Computed values

[WC] Pd3Fe (space group C2/m): mean density of states in a window of roughly ±0.2 eV centred on EF = 0.935 states/eV per atom, average electron speed at the Fermi level = 3.297 10⁵ m/s, spin polarization P close to the Fermi level = -59.99 %, largest local magnetic moment (spin contribution) = 3.127 μ_B [experiment: Pd3Fe (phase not stated): ordered moment = 3 μB (for Fe)]
[MACE-MPA-0+D3(BJ) (machine-learned potential)] NaCoO2 (space group Pmmn): E − E(R-3m) = 30.89 meV atom⁻¹
[EAM (force field)] CoNi4Al5 intermetallic (space group P4/mmm, no. 123), [100] axis strained uniaxially by +1%: energy relative to the unstrained structure = 0.334 meV atom⁻¹, uniaxial tensile stress (negative in compression) = 0.932 GPa
[HSE06@PBE] GaAlN2 (gallium aluminum nitride) (space group P3m1, no. 156), [0001] axis strained uniaxially by +1%: calculated electronic band gap = 3.97 eV
[PBE] Ta2WPtSi4 (tantalum tungsten platinum silicide) (space group Pm, no. 6): calculated electronic band gap = 0.00 eV
[PET-MAD-S 1.6 (machine-learned potential)] TiVGeSi3 (space group C2, no. 5): formation energy per atom = -0.40 eV atom⁻¹
[GFN1-xTB (tight binding)] hcp Pt (space group P6_3/mmc, no. 194) (remark: doubtful: it relaxed to a cell whose proportions differ from the given one's by over 8%): softest optical mode frequency at q = 0 (negative if unstable) = 13.70 cm^-1
[PBE] Rb3TiF7 (rubidium titanium fluoride) (space group P4/mbm, no. 127): mean atomic volume = 18.9 Å³/atom [experiment: volume = 18.28 Å³/atom (diffraction)]
[SCAN] WN (tungsten nitride) (space group P6_3mc, no. 186), (0001) biaxial strain, ε = -1.2%: mean density of states in a window of roughly ±0.2 eV centred on EF = 0.610 states/eV per atom, average electron speed at the Fermi level = 4.370 10⁵ m/s, energy relative to the unstrained structure = 5.955 meV atom⁻¹, mean in-plane normal stress in the tension-positive convention = -6.164 GPa
[rSCAN] BaSrZr2O6 (barium strontium zirconium oxide) (space group Fm-3m, no. 225): CBM effective mass = 0.50 m₀
[PBE] Zn2InAl3O8 (space group R-3m) (remark: doubtful: it includes the strain energy of another functional's geometry): formation energy per atom = -2.25 eV atom⁻¹
[revPBE+D3(BJ)] Al3GaAs4 (space group P-43m), -2.25% biaxial strain in the (111) plane, other dimensions held: energy relative to the unstrained structure = 12.56 meV atom⁻¹, mean in-plane normal stress in the tension-positive convention = -4.744 GPa
[PBEsol] In2Al2P3Sb (space group Cmm2): formation energy per atom = -0.26 eV atom⁻¹
[r²SCAN] Ba4Zr3HfO12 (barium zirconium hafnium oxide) (space group P4/mmm, no. 123): CBM effective mass = 0.53 m₀
[PBEsol] rutile GeO2 (space group P4_2/mnm, no. 136): calculated electronic band gap = 1.56 eV [experiment: band gap = 4.68 eV (rutile)]
[PBEsol] Li4Mg intermetallic (space group C2/m, no. 12): mean atomic volume = 20.1 Å³/atom
[rigid-ion Morse (force field)] K2NiF4-type Ca2SiO4 (space group I4/mmm), +1% biaxial strain in the (110) plane: energy relative to the unstrained structure = 2.700 meV atom⁻¹, mean in-plane normal stress in the tension-positive convention = 3.853 GPa
[r²SCAN] Rb2Mn6O13 (space group C2/m): magnetic moment per atom = 0.86 μ_B/atom
[GW (G0W0 from PBE)] β-H2CdO2: calculated electronic band gap = 3.27 eV [experiment: H2CdO2 (P-3m1): band gap = 4.45 eV (nanostructure, 40 nm, optical absorption)]
[PBEsol] Pb2ZrTiO6 (lead zirconium titanium oxide) (space group I4mm, no. 107): softest optical mode frequency at q = 0 (negative if unstable) = -25.32 cm^-1, average electronic part of the relative permittivity = 6.875, polarization-averaged long-wavelength refractive index = 2.622, ne − no = -0.061 [experiment: PbZr0.5Ti0.5O3 (alloy, P4mm): refractive index = 2.54 (film, ellipsometry at 633 nm); PbZr0.5Ti0.5O3 (perovskite, P4mm): electronic permittivity = 5.64 (film, spectroscopic ellipsometry)]
[PBEsol] lithium niobate-type ZnGeO3: formation energy per atom = -1.60 eV atom⁻¹
[r2SCAN0] zinc-blende TiC (space group F-43m): calculated minimum direct band gap = 1.975 eV
[PBE] HfMgSi2O7 (space group C2, no. 5): directionally averaged hole effective mass (harmonic mean) = 2.565 m₀
[GFN1-xTB (tight binding)] fluorite TiO2 (space group Fm-3m), at 7.5 GPa: mean atomic volume = 8.6 Å³/atom [experiment: TiO2 (P42/mnm) at ambient pressure: volume = 10.41 Å³/atom (diffraction)]
[SevenNet-l3i5 (machine-learned potential)] PbFI, freestanding sheet, in-plane εxx = εyy = -1.5%: softest optical mode frequency at q = 0 (negative if unstable) = 38.24 cm^-1
[rVV10] MnNBr (space group P-6m2, no. 187), in the ReNBr lattice: mean density of states in a window of roughly ±0.2 eV centred on EF = 0.793 states/eV per atom, spin polarization P close to the Fermi level = 24.66 %, largest local magnetic moment (spin contribution) = 3.017 μ_B
[HSE06+D3(BJ)-ATM] In2GaAlO6 (indium gallium aluminum oxide) (space group P-6m2, no. 187), +3% strain along the [11-20] axis, no transverse cell relaxation: calculated minimum direct band gap = 3.840 eV
[RPBE] Hf2N2S (space group P63/mmc), -1.5% biaxial strain in the (0001) plane: directionally averaged hole effective mass (harmonic mean) = 0.437 m₀
[PBEsol] RuCoNiSi6 (ruthenium cobalt nickel silicide) (space group P3m1, no. 156), (0001) biaxial strain, ε = +1%: relative change in the (0001) interplanar spacing = -0.706 %
[r²SCAN] C14 Laves phase Fe2Zr, at 4.5 GPa: mean density of states in a window of roughly ±0.4 eV centred on EF = 0.552 states/eV per atom, spin polarization P close to the Fermi level = -1.47 %, largest local magnetic moment (spin contribution) = 2.487 μ_B [experiment: Fe2Zr (MgCu2 type, Fd-3m) at ambient pressure: ordered moment = 1.56 μB (for Fe)]
[revPBE+D3(BJ)] In2SeS (space group P-6m2, no. 187): formation energy per atom = -0.55 eV atom⁻¹
[PBE] Au2Cu2InSn (space group I4mm): mean density of states in a window of roughly ±0.2 eV centred on EF = 0.306 states/eV per atom